NbWC in No. 129 / DFT-r2SCAN / enthalpy of formation: -0.39 eV atom⁻¹
Ra<sub>3</sub>Ba<sub>2</sub>Zr<sub>3</sub>O<sub>11</sub> in No. 99 / DFT-HSE06 / theoretical minimum direct band gap: 4.78 eV
caesium silver bismuth bromide in No. 225 / HSEsol / magnetization M: 0.00 μB per atom
Ta<sub>9</sub>Os<sub>9</sub>Rh<sub>2</sub> in No. 87 / DFT-PBE / density ρ: 18.31 g/cm3 / decomposition energy (negative if stable): -3 meV per atom / atomization energy per atom: 8.33 eV atom⁻¹ / DOS at the Fermi level: 0.57 per eV per atom
LiYSb<sub>2</sub> in No. 129, NSP calculation / DFT-r2SCAN / average volume per atom: 24.5 Å³/atom
NaCuO in I4/mmm / DFT-HSE06 / theoretical E<sub>g</sub>: 2.64 eV
BeHCl in No. 14, start: r²SCAN / GW (G0W0@r²SCAN) / theoretical E<sub>g</sub>: 8.74 eV
Eu2H2(BH4)Cl in Cm / DFT-r2SCAN / magnetization M: 1.40 μB per atom
silver chromium diselenide in No. 160, element: Cr / r²SCAN+U (U by linear response) / r2SCAN+U band gap (on-site term only, from r2SCAN linear response): 0.39 eV; vs lab value: band gap = 0.5 eV (ordered layered phase, single crystal, optical conductivity from reflectivity)
ytterbium diiodide in No. 186 / r²SCAN+rVV10 / enthalpy of formation: -1.74 eV atom⁻¹
Ga(IO3)3 in P63 / r²SCAN+rVV10 / average volume per atom: 14.2 Å³/atom; vs lab value: volume = 14.56 Å³/atom (290 K, diffraction)
Lu<sub>2</sub>BeO<sub>4</sub> in No. 36 / DFT-r2SCAN / theoretical E<sub>g</sub>: 4.61 eV